Calculated properties

GGA-PBEsol predicts that Ru2Ga2Ge (P-3m1) (remark: without LO-TO splitting) has a highest optical phonon frequency at Γ of 261 cm⁻¹. HSE06+D3 predicts that 2H-WSe2 (P63/mmc, #194) (+3.6% shear strain between [11-20] and [1-100]) (remark: without LO-TO splitting) has a highest optical phonon frequency at Γ of 323 cm⁻¹. As measured, unstrained WSe2 (P63/mmc) has a highest zone-centre phonon of 310 cm⁻¹ (resonant Raman scattering). LDA predicts that GeO2 (Ibam, #72) (at 6 GPa) (remark: doubtful: it relaxed to a cell whose proportions differ from the given one's by over 8%; without LO-TO splitting) has a highest optical phonon frequency at Γ of 798 cm⁻¹. In experiments on GeO2 (rutile-type, P42/mnm) at ambient pressure, the highest zone-centre phonon is 873 cm⁻¹ (300 K, micro-Raman spectroscopy). GGA-PBEsol gives Al2Hf2O7 (C2/m, #12) (remark: without LO-TO splitting) a highest optical phonon frequency at Γ of 890 cm⁻¹. MEAM (force field) predicts that FePd (I41/amd) (+1% biaxial strain in the (001) plane, other dimensions held) (remark: without LO-TO splitting) has a highest optical phonon frequency at Γ of 196 cm⁻¹. HSE gives Ga5AlAs2Sb4 (P3m1, #156) (remark: without LO-TO splitting) a highest optical phonon frequency at Γ of 340 cm⁻¹. r²SCAN predicts that ZrPd3Au2 (Cmmm, #65) (+2% biaxial strain in the (001) plane, other dimensions held) (remark: without LO-TO splitting) has a highest optical phonon frequency at Γ of 180 cm⁻¹. r²SCAN gives cubic perovskite BaMoO3 (Pm-3m) (+3.6% biaxial strain in the (001) plane) (remark: without LO-TO splitting) a highest optical phonon frequency at Γ of 577 cm⁻¹. r²SCAN gives Y2O2Se (P-3m1) (-1% uniaxial strain along [11-20]) (remark: without LO-TO splitting) a highest optical phonon frequency at Γ of 465 cm⁻¹. GGA-PBEsol gives LaAuSn (P63mc, #186) (-2% biaxial strain in the (0001) plane) (remark: without LO-TO splitting) a highest optical phonon frequency at Γ of 168 cm⁻¹. EAM (force field) gives Co2Ni3Ag (P4/mmm, #123) (-1.5% biaxial strain in the (001) plane) (remark: without LO-TO splitting) a highest optical phonon frequency at Γ of 299 cm⁻¹. HSE predicts that WSi (P213) (remark: without LO-TO splitting) has a highest optical phonon frequency at Γ of 449 cm⁻¹. PET-OMat-S (machine-learned potential) gives InGa2P3 (I-4m2) (-2.4% biaxial strain in the (001) plane) (remark: without LO-TO splitting) a highest optical phonon frequency at Γ of 360 cm⁻¹. PET-OMat-S+D3(BJ) (machine-learned potential) gives 2H-GaS (remark: without LO-TO splitting) a highest optical phonon frequency at Γ of 357 cm⁻¹. As measured, it has a highest zone-centre phonon of 359 cm⁻¹ (layered hexagonal, Raman spectroscopy). HSE06+D3 predicts that C2H6Zn (P21/c, #14) (at 0.5 GPa) (remark: without LO-TO splitting) has a highest optical phonon frequency at Γ of 3129 cm⁻¹. GGA-PBEsol gives Ag2CdSiSTe3 (Cm, #8) (remark: without LO-TO splitting) a highest optical phonon frequency at Γ of 445 cm⁻¹. PET-OMAD-S (machine-learned potential) gives YZn2Al3 (P6/mmm, #191) (remark: without LO-TO splitting) a highest optical phonon frequency at Γ of 405 cm⁻¹. HSE predicts that AuAl (P-6m2, #187) (remark: without LO-TO splitting) has a highest optical phonon frequency at Γ of 232 cm⁻¹. MACE-MPA-0 (machine-learned potential) predicts that Zr5Zn (P-62m, #189) (+0.75% shear strain between [1-100] and [11-20]) (remark: without LO-TO splitting) has a highest optical phonon frequency at Γ of 153 cm⁻¹. CAM-B3LYP+SOC predicts that BaCa3O4 (P4/mmm) (remark: without LO-TO splitting) has a highest optical phonon frequency at Γ of 523 cm⁻¹. r2SCAN+D3(BJ)-ATM gives K3RbCdAs2 (R3m) (remark: without LO-TO splitting) a highest optical phonon frequency at Γ of 260 cm⁻¹. PET-MAD-S 1.6 (machine-learned potential) predicts that AuCuF6 (R-3) (remark: without LO-TO splitting) has a highest optical phonon frequency at Γ of 543 cm⁻¹. HSEsol gives MgYPd2 (P4/mmm, #123) (remark: without LO-TO splitting) a highest optical phonon frequency at Γ of 281 cm⁻¹. r²SCAN gives BeCu2GeTe4 (I-42m) (remark: without LO-TO splitting) a highest optical phonon frequency at Γ of 452 cm⁻¹.